Computed values

With DFT (PBE), we obtain for AlCu [P-1] a lattice parameter a of 4.116 Å, a b of 6.385 Å and a cell length c of 6.390 Å. With DFT (PBE), we obtain for hcp Co [P63/mmc] (under -3% of biaxial strain in the (0001) plane) a lattice parameter a of 2.413 Å and a cell length c of 4.106 Å. Experiment gives unstrained Co (hexagonal, P63/mmc) a = 2.51 Å. Calculations on HfSeTe [P3m1] with PBE+D3(BJ) yield a formation energy per atom of -1.1 eV per atom. Calculations on the (100) face of ordered Ga0.2Al0.8As [Imm2] (6.0 Å thick layer) with MACE-MPA-0 (machine-learned potential) yield a surface formation energy of 0.6 J/m². With DFT (r2SCAN), we obtain for carbon replacing boron (C_B) (next to 5 B and 1 P) in boron subphosphide (B6P) [R-3m] (on 1 of 24 sublattice sites) an energy of substitution of 3.1 eV. Calculations on dibarium nitride (Ba2N) [R-3m] with DFT (LDA) yield a cell volume per atom of 31 A^3/atom. When it is measured, the volume is 35.03 Å³/atom (293 K, diffraction). Calculations on the (110) surface of CsTlClI [P4mm] (10.2 Å film) with HSE06@PBE yield an ionization potential (IP) of 5.3 eV. With RPBE, we obtain for cuprite copper(I) oxide a calculated direct gap Eg,dir of 0.607 eV. In experiments on it, the band gap is 2.2 eV (direct). Calculations on the (11-20) surface of K2ClBr [R-3m] (4.5 Å film) with DFT (PBEsol) yield a surface formation energy of 0.2 J/m². Calculations on CdZnCl4 [P2/m] with PBE+D3(BJ) yield a formation energy per atom of -1.2 eV per atom. With DFT (PBEsol), we obtain for hafnium replacing yttrium (Hf_Y) in YCuZnP2 [P3m1] (on 1 of 6 sublattice sites) a lattice parameter a of 3.905 Å, a cell length c of 6.402 Å, a mean dopant-site bond length (CN = 12) of 2.978 Å and a relative variation of the volume per atom of -1.585 %. Calculations on a neutral boron vacancy defect (v_B) (next to 2 B and 1 C) in CsB3C5 [Amm2] (36-site supercell) with DFT (PBEsol) yield an average outward breathing displacement of the defect's nearest neighbours of -0.034 Å and a maximum change in position of a host atom of 0.157 Å. With rev-vdW-DF2, we obtain for a neutral native iodine interstitial (I_i) in NiBrI [R3m] (24-site supercell) a maximum change in position of a host atom of 2.703 Å. With PW91, we obtain for a neutral aluminum vacancy defect (v_Al) (site 1 of 2) in Al3BN4 [P-42m] (+2.4% biaxial strain in the (001) plane, 32-atom supercell) a calculated largest Eg near the Fermi energy of 2.323 eV and a calculated ε(lowest unoccupied) − ε(highest occupied) of 0.447 eV. Calculations on a neutral vanadium vacancy defect (Va_V) in MnVC2 [P-6m2] (supercell size: 36 atoms, reference: pure elements) with DFT (PBEsol) yield a formation enthalpy of 4.6 eV. Calculations on a neutral tungsten vacancy defect (v_W) in a sheet of WMo2S6 (36-site supercell) with GFN1-xTB (tight binding) yield a calculated ε(lowest unoccupied) − ε(highest occupied) of 0.542 eV. With DFT (PBE), we obtain for the (010) surface of HfZrO4 [P21/m] (5.4 Å film) a calculated direct gap Eg,dir of 3.751 eV. With EAM (force field), we obtain for NiAgCu2 [I-4m2] a frequency of the lowest Γ-point optical mode (negative values denote imaginary frequencies) of 126.5 1/cm. Calculations on MgZnSSe [P3m1] with DFT (r2SCAN) yield a calculated electronic band gap of 2.5 eV. With HSE06@PBE, we obtain for a sheet of InTe [P63/mmc] (2 layers) a calculated direct gap Eg,dir of 1.615 eV. When InTe (P63/mmc) is measured, the band gap is 2.1 eV (film, 1 layer, scanning tunnelling spectroscopy). Calculations on the (010) face of InGa2Al2As5 [Imm2] (6.1 Å thick layer) with TPSS (remark: doubtful: the gap is so narrow that the bands may be crossed or inverted) yield a calculated electronic band gap of 0.1 eV. Calculations on alpha-aluminium fluoride with HSE03 yield a calculated electronic band gap of 9.9 eV. As measured, it has a band gap of 11.0 eV (approximate value). Calculations on a free-standing 2D crystal of CeLaTe6 [Amm2] (1L) with SevenNet-l3i5 (machine-learned potential) (remark: doubtful: it includes the strain energy of another functional's geometry) yield a formation energy per atom of -1.0 eV per atom. With DFT (LDA), we obtain for substitutional oxygen (O_C) (site 2 of 2) in carbon (C) [R-3m] (on 1 of 64 sublattice sites) (remark: doubtful: it includes the strain energy of another functional's geometry) an energy of substitution of 2.3 eV. Calculations on the (001) face of Co2Ni3 [Immm] (18.4 Å thick layer) with DFT (LDA) yield a density of electronic states g(E) within roughly 0.2 eV on either side of the Fermi level of 1.281 states/eV per atom, a DOS spin polarization near EF of -72.71 % and a maximum atom-resolved spin moment of 1.823 μB. Calculations on the (110) face of gallium phosphide (GaP) (11.7 Å thick layer) with PBE+D3(BJ) yield an ionization potential (IP) of 5.3 eV. Measurements on it find an ionisation energy of 6.01 eV ((110) face). With revPBE, we obtain for the (001) surface of PtS2 [Pnnm] (9.2 Å film) a surface formation energy of 0.4 J/m². With r2SCAN+D3(BJ), we obtain for arsenic replacing selenium (As_Se) (next to 1 Mo and 2 Nb) in NbMoSe4 [Pmma] (on 1 of 16 sublattice sites) (remark: doubtful: the cells may differ in a second way, such as a distortion that only some of them made, so their differences needn't come from the stated change) a lattice parameter a of 12.80 Å, a b of 3.384 Å, a cell length c of 5.850 Å, a mean dopant-site bond length (CN = 3) of 2.554 Å and a relative variation of the volume per atom of -0.680 %. With DFT (PBE), we obtain for a (001)-oriented film of Mg2Zn (film thickness ca. 10 Å, {0001} surface in the underlying hexagonal setting, Cd substitution at the outermost Mg positions) a mean nearest-neighbour distance of 2.916 Å, a distance between the outermost atomic planes of 7.790 Å and a distance from a substituted site to the nearest host atom in the film of 2.889 Å. Calculations on a neutral oxygen vacancy defect (v_O) (1-fold site) in Ga3PO7 [R3m] (33-site supercell) with DFT (LDA) yield an average outward breathing displacement of the defect's nearest neighbours of -0.206 Å and a maximum change in position of a host atom of 0.206 Å. With DFT (PBEsol), we obtain for the (010) face of ordered ZnS0.5Se0.5 [Cm] (7.8 Å thick layer) a CBM depth below vacuum of 3.7 eV. Calculations on SnSi5Ge5C [Pm] with DFT (r2SCAN) yield an avg. distance from Ge to its 4 NNs of 2.429 Å and an avg. distance from C to its 4 NNs of 2.083 Å.